Within r2SCAN+rVV10, cubic perovskite AlLaO3 (+2.4% biaxial strain parallel to (001), zero out-of-plane strain) (remark: doubtful) is found to have a hole mass (harmonic mean over directions) of 0.922 m_e.

Hg6S2Se3Te (space group P3m1) was studied in Stillinger-Weber (force field), where its shear modulus (Hill average) equals 18.32 GPa, its Young's modulus (Hill average) equals 49.33 GPa, its elastic constant C11 equals 77.14 GPa, its elastic constant C12 equals 42.10 GPa, its elastic constant C13 equals 39.35 GPa and its elastic constant C33 equals 85.96 GPa.

Within DFT (PBEsol), alpha-AlLiO2 (space group R-3m) (-0.5% uniaxial strain parallel to [0001]) is found to have an energy relative to the unstrained cell of 0.119 meV/atom and a uniaxial stress, positive in tension of -1.159 GPa.

InGaSSe (space group Cm) was studied in DFT-LDA, where its volume equals 22.4 Å³/atom.

Within MACE-MPA-0 (machine-learned potential), ordered Mg0.4Cd0.2Zn0.4Se (space group Imm2) is found to have a volume of 26.3 Å³/atom.

Pt2CoPdGe2Si2 (space group Pm) was studied in DFT (PBEsol), where its volume equals 14.5 Å³/atom.

CdGePSb (space group R3m) was studied in DFT (PBEsol) (remark: without LO-TO splitting), where its highest zone-center phonon frequency equals 287 cm-1.

ordered Sn0.5Ge0.25Si0.25S2 (space group Pmmm) was studied in r2SCAN meta-GGA, where its volume equals 21.4 Å³/atom.

Within SCAN, ordered Zr0.75Ti0.25Zn2 (space group R3m) (+2.25% uniaxial strain parallel to [0001]) is found to have a density of states within about 0.4 eV of the Fermi level of 0.966 states/eV per atom.

Within DFT (PBE), Al3Zr2NbN6 (space group P3m1) is found to have a density of 5.976 g/cm³, a mean distance to the nearest neighbour of 2.121 Å, a lattice constant a of 3.043 Å, a lattice constant c of 15.26 Å and a mean distance from the Al site to its first shell of neighbours of 2.093 Å.

ordered Ge1.5Sn1.5N4 (space group Pm) was studied in r2SCAN meta-GGA, where its density equals 5.701 g/cm³, its mean distance to the nearest neighbour equals 1.908 Å, its lattice constant a equals 8.281 Å, its lattice constant b equals 3.261 Å, its lattice constant c equals 8.354 Å and its β of the conventional cell equals 117.6 °.

Within r2SCAN meta-GGA, AlGa2BN4 (space group P-6m2) (remark: doubtful: it includes the strain energy of another functional's geometry) is found to have a formation energy of -0.08 eV/atom.

Within vdW-DF-C09, BiSbTe3 (space group R3m) (biaxially strained by -2.25% in the (0001) plane) is found to have a lowest optical phonon at the zone centre (negative if imaginary) of 49.37 cm⁻¹.

HfLuMg6 (space group P-6m2) was studied in DFT (PBE), where its theoretical band gap equals 0.00 eV.

α-GeTe (space group R3m) (biaxially strained by +0.8% in the (11-20) plane) was studied in WC, where its hole mass (harmonic mean over directions) equals 0.136 m_e. Experiment gives GeTe (R3m) a hole mass of 0.3 m_e (2e+20 carriers per cm³, density-of-states).

ZnPtTi2 (space group P4/mmm) was studied in DFT (PBE), where its density of states within about 0.2 eV of the Fermi level equals 1.037 states/eV per atom and its mean Fermi velocity equals 2.779 10⁵ m/s.

Ag5NS4Cl2 (space group Amm2) was studied in MACE-MPA-0 (machine-learned potential), where its volume equals 21.4 Å³/atom.

Within SCAN, cubic MoNa2O4 (biaxially strained by -1% in the (001) plane) is found to have a theoretical smallest direct gap of 4.848 eV. Measurements on unstrained MoNa2O4 (Fd-3m) find an optical gap of 4.57 eV (absorption edge from [F(R)hv]^2 plot, UV-Vis diffuse reflectance).

Na3AsP2H18 (space group P-3m1) (+1.5% biaxial strain parallel to (10-10), zero out-of-plane strain) was studied in DFT (PBE), where its mean distance to the nearest neighbour equals 1.662 Å, its shortest distance from As to its first shell of neighbours equals 1.635 Å and its longest distance from As to its first shell of neighbours equals 1.635 Å.

Within DFT (PBEsol), Hg2SrSi2 (space group Imm2) (remark: doubtful: it includes the strain energy of another functional's geometry) is found to have a formation energy of -0.19 eV/atom.

Within SevenNet-l3i5 (machine-learned potential), AuNaO (space group P4/mmm) is found to have a formation energy of -0.71 eV/atom.

Within DFT (PBEsol), CsNaGeCl6 (space group F-43m) is found to have a density of 2.755 g/cm³, a mean distance to the nearest neighbour of 2.507 Å, a lattice constant a of 10.21 Å and a mean distance from the Cl site to its first shell of neighbours of 2.307 Å.

Within GFN1-xTB (tight binding), Ti2WMoS8 (space group P3m1) (remark: doubtful: it relaxed to a cell whose proportions differ from the given one's by over 8%) is found to have a density of states within about 0.4 eV of the Fermi level of 0.385 states/eV per atom.

AsRuO3 (space group R3m) (biaxially strained by -0.8% in the (0001) plane) was studied in PET-MAD-S 1.6 (machine-learned potential), where its energy relative to the unstrained cell equals 1.021 meV/atom and its mean in-plane stress, positive in tension equals -1.513 GPa.

A sheet of HfSSe was studied in DFT (PBEsol), where its ionization energy equals 5.72 eV.

Hg3Cd3SeTe5 (space group Cm) (-1% uniaxial strain parallel to [100]) was studied in DFT (PBEsol), where its longest distance from Cd to its first shell of neighbours equals 2.819 Å and its mean transverse strain equals 0.355 %.

Within DFT (PBE), Al2HgPd4Li (space group R-3m) (remark: doubtful: it includes the strain energy of another functional's geometry) is found to have a formation energy of -0.61 eV/atom.

TiAlPbLaO6 (space group F-43m) was studied in DFT (PBEsol), where its volume equals 11.4 Å³/atom.

Within DFT (PBEsol), Al2Cu (space group P-3m1) (in the unit cell of NiAl2) is found to have a mean distance to the nearest neighbour of 2.505 Å and a mean distance from the Cu site to its 6 nearest neighbours of 2.505 Å.

Within HSE06 hybrid DFT, 1T-HfSe2 is found to have a theoretical smallest direct gap of 2.166 eV. When it is measured, the smallest direct gap is 2.02 eV (1T, reflectivity).

Within PET-OMAD-S+D3(BJ) (machine-learned potential), BiK3O3 (space group P2_13) (biaxially strained by -2.25% in the (111) plane) is found to have a volume of 18.6 Å³/atom.

Within PET-MAD-S 1.6 (machine-learned potential), PbCdCs2Br6 (space group P4/mmm) is found to have a volume of 38.1 Å³/atom.